[PBEsol] CaLaCu (Cmcm, #63): enthalpy of formation = -0.1 eV atom⁻¹
[PBEsol] TlMgAlCl6 (P312, #149): electron effective mass m* = 1.04 m_0
[HSEsol+SOC] TiTe3 (Cmcm): calculated Eg = 0.0 eV
[PBEsol] ReRh3 (P63/mmc, #194): near-Fermi-level density of states (DOS, window half-width ≈ 0.2 eV) = 1.094 states/eV per atom
[PBEsol] NiGaAs (P4/nmm, #129) (remark: without LO-TO splitting): maximum zone-center phonon frequency (no LO-TO splitting) = 249 cm⁻¹
[r2SCAN] Y2PtO2 (I4/mmm): atomic volume = 17 Å3/atom
[r2SCAN] RuIr5 (Cmmm, #65), +3% equibiaxial strain in (001) (remark: without LO-TO splitting): maximum zone-center phonon frequency (no LO-TO splitting) = 194 cm⁻¹
[optB86b-vdW] Ca2NbO3 (C2/m, #12) (remark: doubtful: a missing or small moment may come from starting with too little spin, or none): near-Fermi-level density of states (DOS, window half-width ≈ 0.4 eV) = 0.251 states/eV per atom
[PBEsol] RaPdO3 (P63mc, #186): static relative permittivity = 15
[HISS] Zr3Ti2Zn (P4/mmm): elastic tensor component C33 = 131.2 GPa, elastic tensor component C44 = 87.90 GPa, polycrystalline Poisson's ratio ν (Hill average) = 0.325, longitudinal sound speed in the polycrystalline material = 5.230 km s⁻¹, speed of sound (shear waves, polycrystal) = 2.666 km s⁻¹, elastic-constant Debye temperature TD = 327.6 K
[BEEF-vdW] Co3RuAl2 (P4mm, #99): atomic volume = 12 Å3/atom
[PBEsol] In3Al3NP5 (P3m1, #156), +0.5% [1-100] uniaxial strain: ΔE vs. the undeformed cell = 0.128 meV atom⁻¹, stress along the uniaxial loading direction (positive for tension) = 0.447 GPa
[PBEsol] TaSn2 (I4/mcm): atomic volume = 22 Å3/atom; vs expt.: TaSn2 (Fddd): volume = 22.04 Å³/atom (diffraction)
[MACE-MPA-0 (machine-learned potential)] Na2CuAsSe4 (I-42m, #121) (remark: without LO-TO splitting): maximum zone-center phonon frequency (no LO-TO splitting) = 241 cm⁻¹
[LAK] Ta2C (P-31m, #162): atomic volume = 14 Å3/atom; vs expt.: Ta2C (P-3m1): volume = 13.77 Å³/atom (293 K, diffraction)
[HSE06] Tl3TeBr (C2/m, #12): minimum first-shell distance around Tl = 3.183 angstrom, distance from Tl to its farthest first-shell neighbor = 4.096 angstrom